| compound | symmetry | system | functional | remark | result | experiment |
|---|---|---|---|---|---|---|
| In5O8Sn | F-43m | - | r2SCAN+rVV10, from the optical spectrum | - | free-carrier plasma frequency ωp 2.00 eV | - |
| AsC12Ca2Li | P-3m1 | - | r2SCAN | - | E_form -0.27 eV atom⁻¹ | - |
| α-OPb | - | - | HSE06 with spin-orbit coupling | - | ΔEg (smallest vertical gap minus band gap, HSE06 with SOC) 1.11 eV; spin–orbit lowering of the HSE06 gap Eg 0.05 eV | - |
| Ga2GeMgSb4 | I-4 | - | r2SCAN | - | net magnetization 0.00 μB/atom | - |
| CaO8ThV2 | I-4m2 | - | r2SCAN+U | - | density 4.89 g/cm^3; energy relative to the most stable decomposition products -63 meV per atom | - |
| YAg2Zn2GaTe2O12 | I41/acd | - | r2SCAN | - | shear modulus of elasticity 49 GPa; tensile modulus 129 GPa | - |
| Cu3P6Si3Sn2 | I-43m | - | PBEsol | - | density 4.74 g/cm^3; energy relative to the most stable decomposition products 43 meV per atom | - |
| In3SeS3 | I-43m | - | r2SCAN | - | net magnetization 0.00 μB/atom | - |
| Na3AlF6 | R3 | (10-11) surface | r2SCAN | perhaps lowered by a distortion | surface formation energy 0.59 J/m2 | - |
| (110) KNa5O6 surface | Amm2 | - | r2SCAN | may be polar | surface formation energy 0.67 J/m2 | - |
| HfSiO4 | I41/amd | - | HSE06 | - | Raman scattering efficiency of the strongest peak above 50 cm⁻¹ (HSE06) 50.5 10⁻⁹ per cm and steradian; HSE06 differential Raman cross section per unit volume summed over all non-LO lines above 50 cm⁻¹ 170.8 10⁻⁹ per cm and steradian; integrated intensity of the strongest Raman mode normalized to the total spectral area, calculated with HSE06 30 %; HSE06 maximum zone-center phonon frequency without the non-analytical term correction 1030 cm-1 | highest zone-centre phonon = 1022 cm⁻¹ (powder, Raman spectroscopy) |
| CsAlTe2 | C2/c | - | r2SCAN+rVV10 | - | density 4.41 g/cm^3; energy relative to the most stable decomposition products -106 meV per atom; cohesive energy per atom 3.39 eV atom⁻¹ | - |